- Rb2Na3Br5 (C2/m): hybrid DFT (HSE06) theoretical widest gap near the Fermi level 5.150 eV, theoretical gap between filled and empty levels 5.150 eV
- Al2CdS3Se (P1): r2SCAN-L theoretical widest gap near the Fermi level 2.793 eV, theoretical gap between filled and empty levels 2.793 eV
- LaKSiSe4 (P21): DD-r2SCANH theoretical widest gap near the Fermi level 3.789 eV, theoretical gap between filled and empty levels 3.789 eV
- VSc3O6 (R-3): hybrid DFT (HSE06) (remark: doubtful) theoretical widest gap near the Fermi level 2.929 eV
- ZrSiO4 (I41/amd), Cr substituting for Zr, 1 in 6: hybrid DFT (HSE06) (remark: doubtful) theoretical widest gap near the Fermi level 1.541 eV [measured: undoped ZrSiO4 (I41/amd): band gap 7.1 eV (estimate from synchrotron-excited luminescence spectra)]
- CaBaGeS4 (P21/m): HISS theoretical widest gap near the Fermi level 3.925 eV, theoretical gap between filled and empty levels 3.925 eV
- Pb2MgS2Se (P-3m1): CAM-B3LYP (remark: doubtful: the step to a band edge, which was taken from another method's bands, may not hold here) theoretical widest gap near the Fermi level 3.156 eV, theoretical gap between filled and empty levels 3.156 eV
- karrooite (MgTi2O5) (Cmcm), Fe substituting for Mg, 1 in 6: PBEsol+U theoretical widest gap near the Fermi level 1.507 eV, theoretical gap between filled and empty levels 0.837 eV [measured: undoped MgTi2O5 (Cmcm): band gap 3.6 eV (298 K)]
- Sr4IrO6 (R-3c), Pb substituting for Ir, 1 in 4: r2SCAN0 (remark: doubtful: the run may have ended in a false, metastable or unconverged electronic or spin state) theoretical widest gap near the Fermi level 2.050 eV, theoretical gap between filled and empty levels 0.000 eV, largest spin moment on one atom 0.932 μB
- Y2LiNaF8 (Cmcm): DSH theoretical widest gap near the Fermi level 13.30 eV, theoretical gap between filled and empty levels 13.30 eV
- KMgTlSiTe4 (I222), P substituting for Te, 1 in 16: hybrid DFT (HSE06) theoretical widest gap near the Fermi level 1.183 eV, theoretical gap between filled and empty levels 0.954 eV, net spin moment of the cell 1 μB, largest spin moment on one atom 0.380 μB
- Ta2TiMgO8 (C2): MN15 theoretical widest gap near the Fermi level 6.421 eV, theoretical gap between filled and empty levels 6.421 eV